Computed values

Ga2PbO4 (Cc, No. 9), +1.5% biaxial strain in the (001) plane
functional: PBE0@PBE
calculated smallest direct gap: 5.639 eV

Sn5PbO6 (P4mm, No. 99), +3% biaxial strain in the (001) plane
functional: rev-vdW-DF2
mean in-plane stress, positive in tension: 4.097 GPa

Mn2PCl (P4mm)
functional: rev-vdW-DF2
formation energy: -0.22 eV/atom

NbTi3 (Amm2, No. 38)
functional: GGA-PBEsol
remark: doubtful: it includes the strain energy of another functional's geometry
energy relative to the Pm-3m structure: -38.41 meV/atom

CuCoVY (Amm2, No. 38), on the lattice of YVCoAu
functional: GGA-PBE
mean Fermi velocity: 1.934 10⁵ m/s

Fe6TiSi6 (P6/mmm, No. 191)
functional: r²SCAN
density of states within about 0.4 eV of the Fermi level: 0.522 states/eV per atom
spin polarisation near the Fermi level: -5.66 %
largest spin moment on one atom: 2.133 μB

Cu2HgAgLa4Sb8 (I-42m, No. 121)
functional: GGA-PBE
lattice constant a: 6.293 Å
lattice constant c: 21.33 Å
density: 7.728 g/cm³
mean distance to the nearest neighbour: 3.026 Å
shortest distance from Cu to its first shell of neighbours: 2.848 Å
longest distance from Cu to its first shell of neighbours: 3.555 Å

V2GeO4F2 (Pnma, No. 62)
functional: GGA-PBEsol
largest spin moment on one atom: 1.458 μB

AlNi4CuSe8 (F-43m, No. 216)
functional: PET-OMat-S (machine-learned potential)
remark: without LO-TO splitting
highest zone-center phonon: 316 cm-1

Ti2PbSrO6 (I4mm, No. 107), -2.25% uniaxial strain along [001]
functional: HSE03
calculated smallest direct gap: 3.196 eV

BiPbO2 (P63/mmc), on the lattice of AuPbO2
functional: DFT-LDA
calculated band gap: 0.00 eV

PbSnSi (P3m1, No. 156), on the lattice of SnGeSi
functional: r²SCAN
mean distance to the nearest neighbour: 2.496 Å
mean distance from the Pb site to its 4 nearest neighbours: 2.669 Å

AuSn8Sb (C222), +1.5% biaxial strain in the (001) plane
functional: GGA-PBE
volume: 28.7 Å³/atom

AsCuS2 (P3m1, No. 156)
functional: WC
elastic constant C13: 67.70 GPa
elastic constant C33: 148.8 GPa
elastic constant C44: 26.38 GPa
Poisson's ratio (Hill average): 0.338
longitudinal speed of sound in a polycrystal: 5.393 km/s
transverse speed of sound in a polycrystal: 2.665 km/s

AlP (P63mc), on the lattice of AlAs
functional: PBEsol+D3(BJ)
calculated smallest direct gap: 2.068 eV
measured: unstrained AlP (F-43m): smallest direct gap 3.6 eV (298 K)

Mg4CdO5 (I-4m2, No. 119), -2.4% biaxial strain in the (001) plane
functional: GGA-PBEsol
lowest optical phonon at the zone centre (negative if imaginary): 71.10 cm⁻¹
mean electronic relative permittivity: 3.557
long-wavelength refractive index (mean over directions): 1.886

MgCdCl4, sheet, -0.75% biaxial strain in its plane
functional: GGA-PBEsol
ionization potential: 7.86 eV

rock-salt HgO (Fm-3m, No. 225)
functional: revPBE
volume: 15.2 Å³/atom
measured: HgO (Imm2): volume 16.13 Å³/atom (diffraction)

TiSiO4 (Pmc2_1, No. 26)
functional: GGA-PBEsol
calculated smallest direct gap: 3.765 eV

PbSnSe2 (R-3m)
functional: DFT-LDA
remark: without LO-TO splitting
highest zone-center phonon: 145 cm-1

Ga2NP (P3m1, No. 156), -3% biaxial strain in the (0001) plane
functional: GGA-PBE
lattice constant a: 3.448 Å
lattice constant c: 5.984 Å
density: 4.971 g/cm³
mean distance to the nearest neighbour: 2.068 Å
shortest distance from N to its first shell of neighbours: 1.974 Å
longest distance from N to its first shell of neighbours: 2.073 Å

InAuO3 (C2/c, No. 15), -3% biaxial strain in the (010) plane
functional: PET-MAD-S 1.6 (machine-learned potential)
energy relative to the unstrained cell: 16.51 meV/atom
mean in-plane stress, positive in tension: -6.924 GPa

ScInN2 (P3m1, No. 156)
functional: GW (G₀W₀@PBE)
calculated smallest direct gap: 2.149 eV

Co6WTa (Fm-3m, No. 225)
functional: DFT-LDA
remark: doubtful: the average over energy may be far from the value at the Fermi level itself, and can even change the other way
density of states within about 0.2 eV of the Fermi level: 0.922 states/eV per atom